Simulation summary

crystal  symmetry  observed  method  result
tetragonal zirconium oxide  -  highest zone-centre phonon 648 cm⁻¹ (tetragonal, powder, Raman spectroscopy)  HSE06 hybrid DFT  highest vibration at Γ, without the longitudinal shift, in HSE06 660 cm⁻¹; strength of the strongest infrared line in HSE06 1887 km/mol per formula unit; strength per volume of all the infrared lines in HSE06 111.45 km/mol per Å³; share of the strongest infrared line in the strength of all, in HSE06 51 %; frequency of the strongest infrared line in HSE06 440 cm⁻¹
Ag2ZnSiS4  Pc  -  r2SCAN meta-GGA  formation energy -0.62 eV/atom
KTbZnTe3  Cmcm, #63  -  r²SCAN+rVV10  formation energy -1.27 eV/atom
ReAlGe  P4/nmm, #129  -  r2SCAN meta-GGA  bulk modulus 206 GPa